orthorhombic GaLaO3
functional: AM05, under hydrostatic pressure
B0: 167 GPa
observed: bulk modulus 165 GPa (second-order Birch-Murnaghan fit to published V-P data)

rock salt LiCl (space group Fm-3m, cubic)
functional: PET-MAD, harmonic, on a structure that the potential relaxed and DFT didn't
Γ-point TO mode frequency: 192 cm⁻¹
observed: zone-centre TO phonon 191.1 cm⁻¹

skutterudite RhSb3
functional: revPBE+D3
formation enthalpy: -0.36 eV/atom
observed: formation enthalpy -135.2 kJ/mol (powder, high-temperature direct synthesis calorimetry)

rock salt TmTe (space group Fm-3m, cubic), 4f states included as valence states
functional: LDA+U
a-axis length: 6.184 Å
observed: a = 6.36 Å

antifluorite Rb2S
functional: LAK
cell volume per atom: 38.7 A^3/atom
observed: volume 37.31 Å³/atom (diffraction)

BiSeI (space group Pnma, orthorhombic)
functional: SCAN
a-axis length: 8.879 Å
cell parameter along the b axis: 4.235 Å
c-axis length: 11.009 Å
observed: a = 8.707, b = 4.22, c = 10.584 Å (on the paper's own axes)

galena (PbS)
functional: PBE
elastic constant C33: 125 GPa
elastic constant C44: 20.1 GPa
elastic constant C66: 20.1 GPa
observed: C44 24.8 GPa (galena, single crystal, 298 K)

NaAlGe (space group P4/nmm)
functional: revPBE+D3
cell volume per atom: 20.2 A^3/atom
observed: volume 21.46 Å³/atom (diffraction)